DFT results

Experimentally, YNiC2 (Cm) has a Debye temperature of 582 K (calorimetric, relaxation calorimetry). Within rVV10, orthorhombic YNiC2 (Amm2, orthorhombic) is found to have a longitudinal acoustic velocity (vL) of 6.90 km s⁻¹, a transverse sound speed cT of 4.00 km s⁻¹ and a Debye temperature TD of 565 K.
Experimentally, FePt (L1_0, P4/mmm) has a Debye temperature of 340 K (correlated Debye model). Within vdW-DF-cx, L10 iron platinum is found to have a longitudinal acoustic velocity (vL) of 4.90 km s⁻¹, a transverse sound speed cT of 2.67 km s⁻¹ and a Debye temperature TD of 370 K.